DFT results

When CoCu3Al5 in I-4m2 is calculated with PET-OMat-S (machine-learned potential), the arithmetic mean of the Voigt and Reuss shear moduli is 21.10 GPa, the aggregate Young's modulus Y (VRH) is 59.04 GPa, the elastic stiffness c11 is 137.9 GPa, the elastic stiffness c12 is 71.73 GPa, the elastic stiffness c13 is 81.57 GPa and the elastic stiffness c33 is 134.1 GPa.
When MnAl in Pm-3m is calculated with optB86b-vdW (remark: doubtful: the result may owe much to the strain of another method's geometry), the maximum local spin moment is 1.998 μ_B. As measured, MnAl (τ, P4/mmm) has an ordered moment of 1.94 μB (for Mn).
When an antimony-on-germanium substitution (site 3 of 4) in ordered Ge0.7Si0.3 in I-4m2 (1-in-21 replacement) is calculated with r2SCAN meta-GGA, the ΔE_sub is 1.15 eV.
We ran TPSSh on BaNb2O6 in Pbam and found that its computed largest Eg near the Fermi energy is 3.618 eV and its computed energy gap between occupied and unoccupied states is 3.618 eV. Experimentally, BaNb2O6 (C2221) has a band gap of 3.84 eV (powder, diffuse reflectance).
We ran DFT (PBEsol) on MnTi2S4 in C2/m and found that its electronic density of states near the Fermi level (within about 0.2 eV) is 0.528 states/eV per atom, its spin polarisation of the electronic states near the Fermi level is -37.39 %, its arithmetic mean of the Voigt and Reuss shear moduli is 58.39 GPa, its aggregate Young's modulus Y (VRH) is 128.6 GPa, its maximum local spin moment is 3.162 μ_B and its ν_VRH is 0.101.
We ran rev-vdW-DF2 on a neutral tungsten vacancy in NbWTi2C4 in R-3m (32-atom supercell) and found that its electronic density of states near the Fermi level (within about 0.4 eV) is 0.298 states/eV per atom.
When a (0 1 0)-oriented surface of Tl2HfSe3 in P2_1/m (4.0 Å thick film) is calculated with DFT-LDA, the VBM depth below vacuum is 5.60 eV.
We ran PET-OMat-S+D3(BJ) (machine-learned potential) on InGeTe3 in P-31m and found that its formation enthalpy is -0.17 eV per atom.
When a (11-20)-oriented surface of SrInAlGe2 in P3m1 (8.7 Å thick film) is calculated with HSE06 hybrid DFT, the electron affinity is 3.37 eV.
We ran DFT (PBEsol) on the (10-11) surface of MnSn in P6/mmm (7.4 Å film) and found that its E_surf is 1.62 J/m^2.
We ran BLYP on the (11-20) surface of Li6AsSb in P-6m2 (9.0 Å film) and found that its electron affinity is 2.43 eV.
We ran HSE06 hybrid DFT on Br substituting for Te (site 2 of 2) in La4AsTe3 in Cmmm (1 in 12) and found that its electronic density of states near the Fermi level (within about 0.4 eV) is 0.425 states/eV per atom.
We ran r2SCAN+D4 on an indium-on-cadmium substitution (site 1 of 4) in Cd6S5Se in R3 (1-in-12 replacement) and found that its computed largest Eg near the Fermi energy is 1.294 eV and its computed energy gap between occupied and unoccupied states is 0.000 eV.
We ran MACE-MPA-0 (machine-learned potential) on a (1 0 0)-oriented surface of SrRuNiSi2 in I-4m2 (8.0 Å thick film) and found that its E_surf is 1.23 J/m^2.
We ran RS-DDH on YScGa6Al4N12 in C2 and found that its computed VBM–CBM gap is 3.66 eV.
When a (0 0 1)-oriented surface of TaNiGe in Pnma (7.1 Å thick film) is calculated with HSEsol, the workfunction is 4.41 eV.
When a (1 0 0)-oriented surface of Li5CuO4 in C2/m (4.5 Å thick film) is calculated with HSE06 hybrid DFT, the electron affinity is 3.88 eV.
We ran PET-OMat-S (machine-learned potential) on ordered UMo0.5W0.5B4 in Amm2 and found that its formation enthalpy is -0.53 eV per atom.
We ran r2SCAN meta-GGA on Ag substituting for Pt (10-fold site) in YScPt2 in P21/m (1 in 16) and found that its a-axis lattice constant is 5.760 Å, its b lattice parameter is 4.547 Å, its unit-cell parameter c is 6.531 Å, its mean distance between the dopant and its 10 nearest neighbours is 3.020 Å and its ΔV_atom/V_atom is 0.437 %.
When a nickel-on-indium substitution in 3R-CuInO2 (1-in-7 replacement) is calculated with HSE06 hybrid DFT, the computed largest Eg near the Fermi energy is 1.183 eV, the computed energy gap between occupied and unoccupied states is 0.000 eV, the total spin magnetic moment of the cell is 1 μ_B and the maximum local spin moment is 1.712 μ_B.
We ran r2SCAN meta-GGA on a palladium-on-calcium substitution in CaSnO3 in R-3 (1-in-6 replacement) and found that its a-axis lattice constant is 5.484 Å, its unit-cell parameter c is 15.23 Å, its mean distance between the dopant and its 6 nearest neighbours is 2.300 Å and its ΔV_atom/V_atom is -1.112 %.
We ran HSE06 hybrid DFT on the (100) surface of ZrPd2Au in I4/mmm (4.0 Å film) (remark: doubtful: it includes the strain energy of another functional's geometry) and found that its E_surf is 1.86 J/m^2.
When Ba4SiCl4 in C2/m is calculated with r2SCAN+D3(BJ)-ATM, the computed VBM–CBM gap is 0.43 eV.
We ran DFT (PBEsol) on YNiZnSi2 in I-4m2 and found that its electronic density of states near the Fermi level (within about 0.4 eV) is 0.245 states/eV per atom.